Simulation summary

Crystal, Symmetry, Case, Theory, Remark, Result, experiment
monoclinic MgCdScN, P2/m, 1 + 1 superlattice, OFR2, -, "near-Fermi-level density of states (DOS, window half-width ≈ 0.4 eV) 0.678 states/eV per atom", -
CaLaCu2Ge4, Amm2, -, DFT-HSE06, -, "near-Fermi-level density of states (DOS, window half-width ≈ 0.4 eV) 0.243 states/eV per atom", -
MgZnS2, P3m1, 1 + 1 superlattice, DFT-PBEsol, -, electron band mass 0.20 m_e, -
trigonal MgZnPd6Cu4, P-3m1, 1 + 1 superlattice, SevenNet-l3i5 (machine-learned potential), -, incompressibility 137 GPa, -
trigonal CsRbAgCuTe2, P3m1, 1 + 1 superlattice, PET-MAD-S 1.6 (machine-learned potential), -, incompressibility 27 GPa, -
tetragonal Ti2Pt2CuPdAu2, P-4m2, 1 + 1 superlattice, DFT-PBEsol, -, "near-Fermi-level density of states (DOS, window half-width ≈ 0.4 eV) 0.596 states/eV per atom", -
tetragonal TiMnCo4Sn2, P4/nmm, 2 + 2 superlattice, SOGGA, -, magnetization M 0.87 μB per atom, -
rhombohedral FeCoRuGe, R-3m, 2 + 2 superlattice, BLYP, doubtful: it includes the strain energy of another functional's geometry, enthalpy of formation 0.03 eV atom⁻¹, -
tetragonal CaMg2InO, P4/mmm, -, WC, -, "near-Fermi-level density of states (DOS, window half-width ≈ 0.4 eV) 0.317 states/eV per atom", -
monoclinic TaAsP, Cm, -, DFT-HSE06, -, enthalpy of formation -0.70 eV atom⁻¹, -
AgCuAlGaSe2Te2, C2, 1 + 1 superlattice, DFT-PBEsol, -, electron band mass 0.06 m_e, -
tetragonal TaNbAu8Ag2, P4/mmm, 2 + 2 superlattice, DFT-r2SCAN, -, cell volume per atom 17.5 Å^3/atom, -
CuAu-ordered CuInS2, P-4m2, -, BEEF-vdW, -, incompressibility 60 GPa, "CuInS2 (chalcopyrite, I-42d): bulk modulus 71.1 GPa"
tetragonal Al2SbAs, P-42_1m, 2 + 2 superlattice, r2SCAN+D4, -, electron band mass 0.26 m_e, -
orthorhombic ZrScCu4Ag6, Pmn2_1, 2 + 2 superlattice, DFT-PBEsol, -, enthalpy of formation -0.07 eV atom⁻¹, -
hexagonal GdCuSi, P6_3/mmc, -, DFT-PBEsol, -, magnetization M 2.36 μB per atom, "GdCuSi (AlB2 type, P6/mmm): saturation moment per atom 2.3 μB"
tetragonal TiAu2, I4/mmm, -, DFT-r2SCAN, -, cell volume per atom 16.9 Å^3/atom, volume 16.74 Å³/atom (diffraction)
orthorhombic MoWFe6, Amm2, 1 + 1 superlattice, DFT-r2SCAN, doubtful, cell volume per atom 12.6 Å^3/atom, -
monoclinic Cr2TiTe4, C2/m, -, vdW-DF2, -, magnetization M 1.11 μB per atom, -
hexagonal Gd2O3, P-3m1, -, r2SCANh, -, highest spin magnetic moment among all atomic sites 6.779 μB, -
Y2TaNbO8, I-4, 1 + 1 superlattice, DFT (LDA), doubtful: it includes the strain energy of another functional's geometry, enthalpy of formation -3.68 eV atom⁻¹, -
tetragonal LiPdCu6, P4/nmm, 2 + 2 superlattice, r2SCAN+SOC, -, "near-Fermi-level density of states (DOS, window half-width ≈ 0.4 eV) 0.304 states/eV per atom", -
orthorhombic NiPtGe4, P2_12_12, 2 + 2 superlattice, DFT-HSE06, -, cell volume per atom 16.5 Å^3/atom, -
cubic Nb6GeSb, Pm-3, 1 + 1 superlattice, PET-OMat-S (machine-learned potential), -, incompressibility 162 GPa, -
trigonal V4AlInC2, P-3m1, 2 + 2 superlattice, MS2, -, "near-Fermi-level density of states (DOS, window half-width ≈ 0.4 eV) 0.600 states/eV per atom", -
inverse Heusler Fe2CoSi, F-43m, -, DFT-PBEsol, -, enthalpy of formation -0.43 eV atom⁻¹, -
L10 VRh, -, -, MACE-MPA-0 (machine-learned potential), -, enthalpy of formation -0.37 eV atom⁻¹, -
triclinic SrCaMo2O8, P-1, 2 + 2 superlattice, MS-PBEl, -, electron band mass 2.73 m_e, -
Pt3Cu2, R-3m, -, r2SCAN+D3(BJ)-ATM, -, cell volume per atom 13.9 Å^3/atom, -
Sn4S4Se3Te, P3m1, -, HSE06+D3(BJ), -, "near-Fermi-level density of states (DOS, window half-width ≈ 0.4 eV) 0.120 states/eV per atom", -
orthorhombic V3Ru, Cmcm, -, DFT-PBEsol, -, "near-Fermi-level density of states (DOS, window half-width ≈ 0.4 eV) 0.704 states/eV per atom", -
trigonal CaZnBiH, P3m1, -, DFT-PBEsol, -, enthalpy of formation -0.45 eV atom⁻¹, -